First-principles data

compound  symmetry  system  functional  remark  result  experiment
MgMnO3  R-3  -  HSE06  -  calculated widest band gap in the vicinity of the Fermi level 4.104 eV; calculated gap between the highest occupied and lowest unoccupied levels 4.104 eV; largest single-site spin moment (m_max) 2.929 μ_B  ordered moment = 2.527 μB (for Mn, 3 K, powder neutron diffraction)
BN  -  2D slab  HSE06  -  calculated widest band gap in the vicinity of the Fermi level 5.714 eV; calculated gap between the highest occupied and lowest unoccupied levels 5.714 eV  -
ScGe2SbTe5  P3m1  -  rev-vdW-DF2  -  calculated widest band gap in the vicinity of the Fermi level 0.415 eV; calculated gap between the highest occupied and lowest unoccupied levels 0.415 eV  -
ordered Ge0.5Si0.5O2  Cmmm  neutral Ge_Si, supercell of 24 atoms  PBE0  -  calculated widest band gap in the vicinity of the Fermi level 5.778 eV; calculated gap between the highest occupied and lowest unoccupied levels 5.778 eV  -
VMnLiO4  Cmcm  N_O (4-fold site), with 6.25% nitrogen  PBEsol  not the ground state; doubtful  calculated widest band gap in the vicinity of the Fermi level 0.274 eV  -
BaBe3O4  P-62c  neutral Be vacancy (4-fold site), 64-atom cell  RPBE  -  calculated widest band gap in the vicinity of the Fermi level 4.595 eV; calculated gap between the highest occupied and lowest unoccupied levels 0.000 eV  -
Al3LuN4  P3m1  Cd_Al (site 3 of 3), with 16.7% cadmium  HSE06  doubtful  calculated widest band gap in the vicinity of the Fermi level 2.128 eV; total spin magnetic moment of the cell 0.120 μ_B; largest single-site spin moment (m_max) 0.100 μ_B  -
wurtzite AlP  P63mc  -  PBE0  -  calculated widest band gap in the vicinity of the Fermi level 3.438 eV; calculated gap between the highest occupied and lowest unoccupied levels 3.438 eV  AlP (F-43m): band gap = 2.43 eV
BiSbSeTe2  P1  neutral V_Se (3-fold site), supercell of 30 atoms  r2SCAN+rVV10  -  calculated widest band gap in the vicinity of the Fermi level 0.228 eV; calculated gap between the highest occupied and lowest unoccupied levels 0.228 eV  -
CsCNS  Pnma  Ga substituting for C, 1 in 8  r2SCAN+D3(BJ)  -  calculated widest band gap in the vicinity of the Fermi level 2.056 eV; calculated gap between the highest occupied and lowest unoccupied levels 1.208 eV  -
strontiofluorite (SrF2)  -  -  PBE+D3  -  calculated widest band gap in the vicinity of the Fermi level 7.087 eV; calculated gap between the highest occupied and lowest unoccupied levels 7.087 eV  -
hexagonal Na3Sb  -  -  HSE06  -  calculated widest band gap in the vicinity of the Fermi level 1.091 eV; calculated gap between the highest occupied and lowest unoccupied levels 1.091 eV  band gap = 1.1 eV (hexagonal, n-type photocathode)
SnSiC2  P3m1  neutral C vacancy (site 4 of 6), 36-atom cell  HSE06  -  calculated widest band gap in the vicinity of the Fermi level 0.237 eV; calculated gap between the highest occupied and lowest unoccupied levels 0.237 eV; total spin magnetic moment of the cell 0.014 μ_B; largest single-site spin moment (m_max) 0.002 μ_B  -
AlGaO3  R-3  neutral O_i, supercell of 40 atoms  HSE06@PBE  -  calculated widest band gap in the vicinity of the Fermi level 5.438 eV; calculated gap between the highest occupied and lowest unoccupied levels 5.438 eV  AlGaO3 (alloy, R-3c): band gap = 6.45 eV (film, XPS energy-loss onset)
Ge3Si3N8  Imm2  Bi substituting for Ge (4-fold site), 1 in 6  PBE0  -  calculated widest band gap in the vicinity of the Fermi level 1.446 eV; calculated gap between the highest occupied and lowest unoccupied levels 0.000 eV  -
CdTeMoO6  P-421m  -  HSE06@PBE  -  calculated widest band gap in the vicinity of the Fermi level 4.539 eV; calculated gap between the highest occupied and lowest unoccupied levels 4.539 eV  band gap = 3.59 eV (tetragonal)
HfTi3O8  P2  -  vdW-DF  -  calculated widest band gap in the vicinity of the Fermi level 2.778 eV; calculated gap between the highest occupied and lowest unoccupied levels 2.778 eV  -
argutite (GeO2)  -  neutral V_O, supercell of 24 atoms  HSE06@PBE  -  calculated widest band gap in the vicinity of the Fermi level 2.272 eV; calculated gap between the highest occupied and lowest unoccupied levels 2.272 eV  undoped GeO2 (rutile, P42/mnm): band gap = 4.68 eV
alpha-cristobalite-like CO2  P41212  neutral C vacancy, 24-atom cell  r2SCAN  -  calculated widest band gap in the vicinity of the Fermi level 6.082 eV; calculated gap between the highest occupied and lowest unoccupied levels 0.000 eV  -
ordered Ge0.125Si0.875  Pm  -  HSE06@PBE  -  calculated widest band gap in the vicinity of the Fermi level 0.841 eV; calculated gap between the highest occupied and lowest unoccupied levels 0.841 eV  -
Mo2SBr2  Cmcm  neutral S_i, supercell of 30 atoms  HSE06@PBE  -  calculated widest band gap in the vicinity of the Fermi level 1.834 eV; calculated gap between the highest occupied and lowest unoccupied levels 1.834 eV  Mo2SBr2 (Cmcm): band gap = 1.64 eV (single crystal, 298 K, cleaved surface, p-type, scanning tunneling spectroscopy)
BiSc2LaO6  R3  Zr_Sc (site 2 of 2), with 25% zirconium  HSE06  -  calculated widest band gap in the vicinity of the Fermi level 2.781 eV; calculated gap between the highest occupied and lowest unoccupied levels 0.000 eV  -
ordered In0.5Ga0.5S  -  2D slab  LDA  -  calculated widest band gap in the vicinity of the Fermi level 1.654 eV; calculated gap between the highest occupied and lowest unoccupied levels 1.654 eV  -
GeSi2N4  Pm  O_N (site 6 of 8), 1-in-16 replacement  PBEsol  -  calculated widest band gap in the vicinity of the Fermi level 3.009 eV; calculated gap between the highest occupied and lowest unoccupied levels 0.000 eV  -